First-principles data

| Crystal | Space group | System | Method | Remark | Result | experiment |
|---|---|---|---|---|---|---|
| orthorhombic Ir$_4$TiHf$_3$ | Imm2, No. 44 | - | DFT-PBEsol | - | incompressibility 218 GPa | - |
| orthorhombic Au$_2$GeSSe$_2$ | Imm2, No. 44 | - | DFT-r2SCAN | - | atomic volume 24 A^3/atom | - |
| hexagonal Li$_3$Sb | P6$_3$/mmc, No. 194 | - | DFT-HSE06 | - | calculated energy band gap 0.9 eV | band gap 1.0 eV (hexagonal, n-type) |
| rhombohedral V$_2$O$_3$ | - | +2% (11$\bar{2}$0) biaxial strain, out-of-plane dimension fixed | PBEsol+DMFT | - | largest paramagnetic-state d-shell local moment at long times 1.187 μ_B; maximum instantaneous local moment of a d shell 1.923 μ_B; effective mass enhancement 3.279 | - |
| orthorhombic Al$_2$Te$_5$ | Cmc2$_1$, No. 36 | +1% isotropic strain within the (001) plane | rVV10 | - | atomic volume 34 A^3/atom | - |
| alpha-GeTe | - | -0.8% isotropic strain within the (10$\bar{1}$0) plane | r2SCAN0 | - | calculated energy band gap 1.3 eV | unstrained GeTe (distorted rock salt, R3m): band gap 0.6 eV |
| trigonal PbGe$_3$Si$_8$ | P3m1, No. 156 | - | DFT-r2SCAN | metallic, and in good metals electrons carry most of the heat; the lattice part leaves out scattering by electrons, so may be too high | min. optical phonon freq. at Γ (imag. as negative) 39.51 1/cm; orientation-averaged phonon thermal conductivity at room temperature for isotopically pure material 31.33 W/(m K) | - |
| monoclinic CdCu$_2$GeSSe$_3$ | Cm, No. 8 | - | LAK | - | electron effective mass 0.10 m0 | - |
| trigonal Cu$_2$SrF$_6$ | P$\bar{3}$1m, No. 162 | - | DFT (LDA) | doubtful: it includes the strain energy of another functional's geometry | formation energy -2.4 eV/atom | - |
| cubic SnPtMgLi | F$\bar{4}$3m, No. 216 | - | PET-OMAD-S (machine-learned potential) | - | incompressibility 91 GPa | - |
| trigonal PtSnHfS$_6$ | P3m1, No. 156 | - | OFR2 | doubtful: it includes the strain energy of another functional's geometry | formation energy -0.9 eV/atom | - |
| orthorhombic AlMoTi$_2$N$_2$ | Imm2, No. 44 | 12 GPa | r2SCAN+SOC | - | atomic volume 11 A^3/atom | - |